DFT results

Within BLYP, PdAuNiIn (Pmmm, orthorhombic) is found to have a ΔHf of -0.14 eV/atom. Ti3In (I4/mmm, tetragonal) was studied in HSE (remark: doubtful: it includes the strain energy of another functional's geometry), where its ΔHf equals -0.15 eV/atom. Within r²SCAN, HfZrMoN3 (P63mc, hexagonal) is found to have a ΔHf of -1.26 eV/atom. MgPbF6 (R-3) was studied in SevenNet-0 (machine-learned potential), where its ΔHf equals -2.49 eV/atom. Within GGA-PBEsol, Li2ZrGeN2O2 (Pmm2, orthorhombic) is found to have a ΔHf of -1.53 eV/atom. Within DFT-LDA, RbZnSb (F-43m, cubic) is found to have a ΔHf of -0.05 eV/atom. Within rMS-RPBEl, Ag2Hg2P2Se7S (P1, triclinic) (remark: doubtful: it includes the strain energy of another functional's geometry) is found to have a ΔHf of -0.07 eV/atom. Within SG4, Zn2Pb2BiAsSb2 (P1) is found to have a ΔHf of 0.16 eV/atom. Within rVV10, MgTi4InN2 (P-6m2, hexagonal) is found to have a ΔHf of -1.00 eV/atom. Within PET-OMAD-S (machine-learned potential), gallium phosphide (P-6m2, hexagonal) is found to have a ΔHf of 0.07 eV/atom. In experiments on GaP (cubic, F-43m), the formation enthalpy is -102 kJ/mol, or -0.529 eV/atom. Mo2Ru3Al2Rh (Amm2, orthorhombic) was studied in PET-OMat-S (machine-learned potential), where its ΔHf equals -0.21 eV/atom. Sn2SbAs5 (Fmm2) was studied in PET-MAD-S 1.6 (machine-learned potential), where its ΔHf equals 0.00 eV/atom. Au2Ni4In2BC (I4/mmm, tetragonal) was studied in r²SCAN+rVV10, where its ΔHf equals 0.16 eV/atom. Within r²SCAN+rVV10, Tl3TeBr (C2/m, monoclinic) is found to have a ΔHf of -0.57 eV/atom. ScGaAl2N4 (Pmm2) was studied in RPA@r²SCAN, where its ΔHf equals -1.31 eV/atom. Within r²SCAN, La2Rh (Pnnm, orthorhombic) is found to have a ΔHf of -0.59 eV/atom. Within BLYP, Nb4VGe (Amm2, orthorhombic) (remark: doubtful: it includes the strain energy of another functional's geometry) is found to have a ΔHf of -0.03 eV/atom. Within GGA-PBEsol, Au2Ag2In3Sn5 (Fmm2) is found to have a ΔHf of -0.11 eV/atom. NbPt2 (Fd-3m, cubic) was studied in MACE-MPA-0 (machine-learned potential), where its ΔHf equals -0.30 eV/atom. Within DFT-LDA, potassium sulfide (P42/mnm, tetragonal) is found to have a ΔHf of -1.07 eV/atom. Measurements on K2S (Fm-3m) find a formation enthalpy of -380.6 kJ/mol, or -1.315 eV/atom (powder, 298.15 K, National Bureau of Standards selected value from evaluated thermochemical measurements). Within GGA-PBEsol, In3AlAs3Sb (Pmm2) is found to have a ΔHf of -0.20 eV/atom. Ba2ScO3F (P4/nmm, tetragonal) was studied in HSE, where its ΔHf equals -3.38 eV/atom. Na3PS4 (Pmn21) was studied in HSE, where its ΔHf equals -0.95 eV/atom. HfZrTi2Nb2N6 (Amm2) was studied in HSE, where its ΔHf equals -1.55 eV/atom. Within PET-OMat-S+D3(BJ) (machine-learned potential), Sc2GaAlN4 (C2/m, monoclinic) is found to have a ΔHf of -1.41 eV/atom. Within DFT-LDA, Hf5C2Ge2Sn (R3m) (remark: doubtful: it includes the strain energy of another functional's geometry) is found to have a ΔHf of -0.05 eV/atom. Within BLYP, Al4N2PSb (Pm) is found to have a ΔHf of -0.73 eV/atom. Within HSE, WRu5Si4 (P4/mmm, tetragonal) is found to have a ΔHf of -0.70 eV/atom. La2Al3Si (Pmm2) was studied in HSE, where its ΔHf equals -0.68 eV/atom. Zn4SeS3F4 (P1, triclinic) was studied in r²SCAN+D3(BJ) (remark: doubtful: it includes the strain energy of another functional's geometry), where its ΔHf equals -1.47 eV/atom. Ti4AsSbBi2 (P2/m, monoclinic) was studied in rev-vdW-DF2 (remark: doubtful: it includes the strain energy of another functional's geometry), where its ΔHf equals -0.35 eV/atom. BiAlPAs (P-4m2, tetragonal) was studied in DFT-LDA (remark: doubtful: it includes the strain energy of another functional's geometry), where its ΔHf equals 0.02 eV/atom.